Simulation summary

Crystal	Space group	Functional	Result	experimental value
Ga₇As₃Bi₄	R3m	r2SCAN meta-GGA	average DOS within approximately ±0.4 eV of the Fermi level 0.078 states/eV per atom	-
In₆S₇	P2₁/m	PET-OMat-S (machine-learned potential)	volume 24 Å3/atom	volume = 22.86 Å³/atom (diffraction)